Computed values

LiTa$_{3}$B$_{6}$ (No. 38) by DFT (PBE) => atomic volume 10 Å^3/atom
antifluorite Mg$_{2}$Sn (No. 225) by r2SCAN meta-GGA => atomic volume 26 Å^3/atom [lab value: volume = 25.73 Å³/atom (diffraction)]
MgMn (No. 221) by r2SCAN meta-GGA => atomic volume 18 Å^3/atom
MnFeO$_{2}$ (No. 62) by r2SCAN+U => atomic volume 12 Å^3/atom
Y$_{2}$MgSeS$_{3}$ (No. 63) by r2SCAN meta-GGA => atomic volume 29 Å^3/atom
LaBiNi$_{2}$O$_{6}$ (No. 11) by r2SCAN+U => atomic volume 12 Å^3/atom
NaScW$_{2}$O$_{8}$ (No. 3) by r2SCAN meta-GGA => atomic volume 12 Å^3/atom
LuCoSi$_{2}$ (No. 63) by r2SCAN meta-GGA => atomic volume 15 Å^3/atom
RbPaS3 (Pm-3m) by r2SCAN meta-GGA => atomic volume 29 Å^3/atom
KAuTe (No. 26) by DFT (PBE) => atomic volume 35 Å^3/atom [lab value: KAuTe (P63/mmc): volume = 30.36 Å³/atom (diffraction)]
NaMnO$_{2}$ (No. 12) by r2SCAN+U+rVV10 => atomic volume 11 Å^3/atom [lab value: NaMnO2 (Pmmn): volume = 10.84 Å³/atom (diffraction)]
LiBaNbSe$_{4}$ (No. 23) by r2SCANh => atomic volume 30 Å^3/atom